Task: estimate the PBEsol result for Fe4Zn3GaAl4 (No. 44).
Answer: computed band gap E_g 0.00 eV

Task: estimate the r2SCAN result for Mg4Zn2S3Se3 (No. 156) (remark: without LO-TO splitting).
Answer: highest phonon wavenumber at q = 0 (without LO–TO splitting) 388 cm^-1

Task: estimate the r2SCAN result for Cs2AgBiCl6 double perovskite (Fm-3m).
Answer: average electron effective mass 0.38 m₀

Task: estimate the HSE06 result for TiMoSi2 (No. 31) (remark: doubtful: it includes the strain energy of another functional's geometry).
Answer: ΔE_f -0.57 eV per atom

Q: What does r2SCAN give for CdHfZn (I4mm)?
A: The ΔE_f is -0.10 eV per atom.

Task: estimate the PBEsol result for LaCoRh (No. 74) (remark: not the ground state).
Answer: lowest zone-center optical phonon frequency (negative if imaginary) 89.41 cm^-1

Task: estimate the r²SCAN+SOC result for Y5C (No. 166).
Answer: density of states within about 0.2 eV of the Fermi energy 1.098 states/eV per atom

Q: What does B1WC give for CaO (No. 194)?
A: The computed minimum direct band gap is 4.934 eV.
Experiment gives CaO (NaCl type, Fm-3m) a smallest direct gap of 6.88 eV (single crystal, 2 K, direct gap at X point).

Task: estimate the HSE06 result for MoTe2 (No. 58).
Answer: mean atomic volume 23.1 Å³/atom
In experiments on MoTe2 (P63/mmc), the volume is 24.96 Å³/atom (diffraction).

Task: estimate the PET-OMAD-S (machine-learned potential) result for WNb2Mo5 (No. 139).
Answer: bulk modulus 238 GPa

Q: What does OFR2 give for LaCo3Al2 (No. 191) (remark: doubtful)?
A: The mean atomic volume is 15.1 Å³/atom.

Q: What does PBEsol give for LaZr3 (P4/mmm)?
A: The second-order elastic constant C13 is 53.71 GPa, the second-order elastic constant C33 is 84.61 GPa, the second-order elastic constant C44 is 40.76 GPa, the direction-averaged ω_p is 5.348 eV, the free-carrier plasma energy in the c direction is 4.761 eV and the product of resistivity and electron mean free path, averaged over directions is 8.067 10⁻¹⁶ Ω m².